First-principles data

Formula & Symmetry & Case & Functional & Remark & Result & measured \\
\hline
Na2CsNbO4 & I-42m & -1% biaxial strain in the (001) plane & r2SCAN meta-GGA & - & unit-cell parameter a 5.947 Å; c-axis lattice parameter 8.022 Å; ρ_calc 3.930 g/cm^3; mean NN distance 2.118 Å; smallest first-neighbour distance of oxygen 1.856 Å; distance from oxygen to the furthest atom in its first coordination sphere 1.856 Å & - \\
CuAu2In & P4/mmm & - & DFT (PBEsol) & without LO-TO splitting & highest-frequency Γ mode without LO–TO splitting 163 cm^-1 & - \\
MoSi & #221 & - & r2SCAN meta-GGA & - & ρ_calc 7.410 g/cm^3; mean NN distance 2.623 Å; unit-cell parameter a 3.029 Å; avg. NN distance at the Mo site (8 neighbors) 2.623 Å & - \\
cadmium cyanamide (CdCN2) & #166 & +0.5% biaxial strain in the (0001) plane & GW (G0W0@HSE06) & - & calculated band gap 4.20 eV & - \\
Pb5SnS4Se2 & P-3m1 & +2.4% biaxial strain in the (11-20) plane & SevenNet-l3i5 (machine-learned potential) & - & elastic strain energy 7.891 meV/atom; mean in-plane stress σ∥ (positive = tensile) 1.840 GPa & - \\
RuCoNiAl3 & P4mm & - & LAK & doubtful: it includes the strain energy of another functional's geometry & ΔEf -0.61 eV per atom & - \\
Ni2ZrSi2 & #139 & +0.75% uniaxial strain along [001] & r2SCAN+rVV10 & - & DOS within ~0.2 eV of EF 0.553 states/eV per atom; elastic strain energy 0.470 meV/atom; σ_uniaxial (tensile > 0) 1.375 GPa & - \\
CuPdPtHf & #119 & +2.4% biaxial strain in the (001) plane & r2SCAN meta-GGA & without LO-TO splitting & highest-frequency Γ mode without LO–TO splitting 169 cm^-1 & - \\
Cd2SeTe & #25 & - & HSE06 hybrid DFT & - & calculated minimum direct band gap 1.340 eV & - \\
PbCdAs2 & #115 & - & DFT (PBEsol) & - & ΔEf 0.08 eV per atom & - \\
Ca2La2Rh & P4/mmm & - & r2SCAN meta-GGA & - & ρ_calc 4.162 g/cm^3; mean NN distance 3.051 Å; unit-cell parameter a 5.570 Å; c-axis lattice parameter 5.928 Å; avg. NN distance at the Rh site (6 neighbors) 2.845 Å & - \\
Zn2SSe & #122 & - & r2SCAN+rVV10 & - & volume 20.8 Å³ per atom & - \\
Ba3Na3AsSb2 & #189 & - & rVV10 & - & ΔEf -0.88 eV per atom & - \\
ZrSe2 & R3m & on the lattice of MoSe2 & vdW-DF2 & without LO-TO splitting & highest-frequency Γ mode without LO–TO splitting 266 cm^-1 & - \\
Sn5Si2C & #156 & at 2 GPa & TM & - & DOS within ~0.2 eV of EF 0.290 states/eV per atom & - \\
Li2LaScTe4 & P2/m & - & PET-MAD-S 1.6 (machine-learned potential) & - & VRH shear modulus G 18.15 GPa; modulus of elasticity (Hill average) 46.28 GPa; νH 0.275; polycrystalline longitudinal sound velocity 3.381 km s⁻¹; transverse wave speed cT in a polycrystalline solid 1.883 km s⁻¹; elastic Debye temperature θD 203.8 K & - \\
Cs2CaCdP2 & P-4m2 & - & N12 & - & electron band mass 0.20 m_0 & - \\
AlB3P2Sb2 & #35 & at 6 GPa & MS1 & - & calculated band gap 0.00 eV & - \\
KTlO & R-3m & - & DFT-LDA & - & volume 21.0 Å³ per atom & KTlO (C2/m): volume 23.41 Å³/atom (diffraction) \\
SrMg2AsBi & P3m1 & on the lattice of CaMg2AsBi & DFT (PBEsol) & - & lowest optical phonon frequency at Γ (imaginary shown as negative) 82.90 cm^-1 & - \\
HgPdTi4 & #123 & - & TM & - & volume 16.9 Å³ per atom & - \\
CoNbTiSi2 & #119 & at 2.5 GPa & r2SCAN meta-GGA & - & volume 15.0 Å³ per atom & - \\
Sc2O2Se & #164 & - & DFT (PBEsol) & doubtful & volume 14.0 Å³ per atom & - \\
BaGaAlSe4 & P4/nbm & +1.5% biaxial strain in the (001) plane, other dimensions held & HSE06 hybrid DFT & - & lowest optical phonon frequency at Γ (imaginary shown as negative) 36.55 cm^-1 & - \\